DFT results

| formula | symmetry | case | method | volume [Å³ per atom] | experimental value |
|---|---|---|---|---|---|
| Ca2ZnPtN | P4/mmm | - | mBEEF | 19 | - |
| Nb2Ni3RhAl6 | I4mm | - | PET-OMat-S (machine-learned potential) | 14 | - |
| MoRu | Pmma | - | MACE-MPA-0 (machine-learned potential) | 15 | - |
| Ti5Te | Cmmm | pressurized to 4 GPa | r2SCAN | 17 | - |
| LuVN2 | P63/mmc | - | TM | 11 | - |
| tetragonal SiS2 | I-42d | +0.8% equibiaxial strain in (001) | r2SCAN | 22 | unstrained SiS2 (I-42d): volume 21.34 Å³/atom (diffraction) |
| IrIn2 | I4/mcm | - | r2SCAN | 20 | - |
| GePbSi2C3Sn | Cm | - | LDA | 15 | - |
| Ag2ScGaSSe3 | P1 | - | r2SCAN+D3(BJ)-ATM+SOC | 25 | - |
| eitelite Na2MgC2O6 | - | - | optB88-vdW | 11 | volume 10.52 Å³/atom (diffraction) |
| ordered Ba0.5Sr0.5Zn | P4/mmm | - | r2SCAN | 32 | - |
| InAl3PAs3 | Pmm2 | pressurized to 4 GPa | PBEsol | 22 | - |